Computed values

At the r2SCAN level, SnMgTl₂S₄ in I-42m, #121 shows a volume of 25.7 Å³/atom.
At the PBEsol level, ScBeCH in R-3m, #166 shows a volume of 8.9 Å³/atom.
At the r²SCANh level, powellite (calcium molybdenum oxide) shows a volume of 12.9 Å³/atom. Measurements on it find a volume of 12.98 Å³/atom (diffraction).
At the r2SCAN level, Ca₂SbF₄ in R-3m, #166 shows a volume of 17.1 Å³/atom.
At the r²SCAN+U level, VNbCrO₆ in Cmmm, #65 shows a volume of 10.5 Å³/atom.
At the r2SCAN level, Sn₈Ni₇ in P2/m, #10 shows a volume of 17.0 Å³/atom.
According to PBE, YPtGa in Pnma has a volume of 19.8 Å³/atom.
According to r²SCAN+rVV10, ThBiN₂I in Cmcm, #63 has a volume of 22.6 Å³/atom.
At the r2SCAN level, 2H delafossite copper(I) chromite shows a volume of 10.8 Å³/atom. Measurements on CuCrO2 (P63/mmc) find a volume of 10.92 Å³/atom (diffraction).
At the r²SCAN+rVV10 level, Ta2CBr2 in R-3m shows a volume of 18.6 Å³/atom.
According to r2SCAN, Mg₃H₂₁B₅ in Cc, #9 has a volume of 9.8 Å³/atom.
At the PBEsol level, fcc palladium monohydride shows a volume of 8.4 Å³/atom. Measurements on it find a volume of 8.52 Å³/atom (diffraction).
According to r²SCAN+rVV10, Ti₂AlCsO₆ in C2/c, #15 has a volume of 13.8 Å³/atom.
According to PBE, CuBaF₂ in Fm-3m, #225 has a volume of 17.7 Å³/atom.
According to r2SCAN, RhSbSe in P213 has a volume of 20.1 Å³/atom.
According to PBE, chromium orthoniobate in Pnc2, #30 has a volume of 10.9 Å³/atom.
According to r2SCAN, Cs3Mg2F7 in I4/mmm has a volume of 16.8 Å³/atom.
According to r2SCAN, K₂CdN₁₂ in C2/m, #12 has a volume of 15.9 Å³/atom.
According to r²SCAN+U, CoCsCl₄ in C2/c, #15 has a volume of 28.8 Å³/atom.
According to PBE, Al₃IrY₃Si₂ in P-62m, #189 has a volume of 19.4 Å³/atom.
According to r2SCAN, Al₄Pd₂Lu₃ in P-62m, #189 has a volume of 19.3 Å³/atom.
At the r2SCAN level, ThMnCoSb2 in I4/mmm shows a volume of 21.1 Å³/atom.
According to r2SCAN, BaAlSbO in P63mc has a volume of 26.0 Å³/atom.
At the r²SCAN+rVV10 level, Pt2SnS6 in P-31m shows a volume of 21.1 Å³/atom.
According to r²SCAN+U, MnAgF₅ in P-1, #2 has a volume of 13.8 Å³/atom.
According to r2SCAN, IrLaO₃ in Cmcm, #63 has a volume of 12.5 Å³/atom.
At the r2SCAN level, Fe3Ge2Sb in P6/mmm shows a volume of 15.6 Å³/atom.
At the optB86b-vdW level, Te₈IBr in P1, #1 shows a volume of 34.2 Å³/atom.
According to r2SCAN, PtBaGe in P2₁3, #198 has a volume of 26.1 Å³/atom. Experimentally, PtBaGe (P213) has a volume of 25.59 Å³/atom (diffraction).
At the PBE level, Au₂K₃ in P-3m1, #164 shows a volume of 39.1 Å³/atom.
According to r²SCANh, CuFeO₅As in C2/c, #15 has a volume of 11.4 Å³/atom.
At the r²SCAN+rVV10 level, RbAg2SbTe3 in Cm shows a volume of 31.6 Å³/atom.